Simulation summary

Within r2SCAN+rVV10, tetragonal AlAc2RbS5 [#140] is found to have an absolute value of eQV_zz/h at the aluminum nucleus of 4.78 MHz, a highest zero-field quadrupole resonance frequency of the Al nuclei of 1.43 MHz, a Vzz(Ac) of -13.5 ×10²¹ V/m² and a (Vxx − Vyy)/Vzz at the Ac site of 0.56.
RbBaPS4 [Pnma] was studied in r2SCAN+rVV10, where its theoretical direct gap Eg^dir equals 2.55 eV.
Within r²SCAN, Sc6InBi [P4/mmm] is found to have a N(EF) including spin-orbit coupling of 0.68 per eV per atom.
C8H9I3O2Te [P-1] was studied in r2SCAN+rVV10 shifted to the HSE06 gap, where its RI (long-wavelength limit) equals 2.28, its ε∞ equals 5.19, its refractive index at 589 nm equals 2.73, its Δn (long-wavelength limit) equals 0.699, its birefringence (λ = 589 nm) equals 1.370 and its energy at which direct absorption first reaches 1 per micrometre equals 2.37 eV.
orthorhombic CH7F5N4Zr [#62] was studied in r2SCAN+rVV10, where its band gap pressure coefficient equals -59.4 meV/GPa, its theoretical volumetric deformation potential of the energy gap equals 1.56 eV, its theoretical aV (lowest direct gap) equals 1.33 eV and its B equals 26.3 GPa.
Within r²SCAN, monoclinic AgCu3 [#12] is found to have a bulk modulus of 142 GPa.
rhombohedral Ni4Sb3Te5 [#146] was studied in r²SCAN, where its nearest-neighbour bond length d(Ni–Sb) equals 2.60 Å and its nearest-neighbour bond length d(Ni–Te) equals 2.61 Å.
Within r2SCAN+U, CaMnTi8(PO4)12 [R-3] is found to have an elastic tensor component C11 of 157 GPa, an elastic tensor component C12 of 26.6 GPa, an elastic tensor component C13 of 71.7 GPa, an elastic tensor component C33 of 148 GPa, an elastic tensor component C44 of 61.5 GPa and an elastic tensor component C14 of 8.8 GPa.
tetragonal SnVZr [#129] was studied in r²SCAN, where its number of 5p electrons per tin atom in filled states equals 3.2 and its mean energy of the filled tin 5p states measured from the Fermi level equals -2.79 eV.
orthorhombic MoNbTa2S8 [#25] was studied in r2SCAN+rVV10, where its ΔEf equals -1.2 eV per atom.
CsNO3 [P31] was studied in r²SCAN, where its atomic volume equals 18 Å^3/atom. In the lab, CsNO3 (P31) shows a volume of 18.00 Å³/atom (diffraction).
tetragonal Mn2Ra3S6 [#139] was studied in r2SCAN+rVV10, where its magnetization M equals 0.0 μB/atom.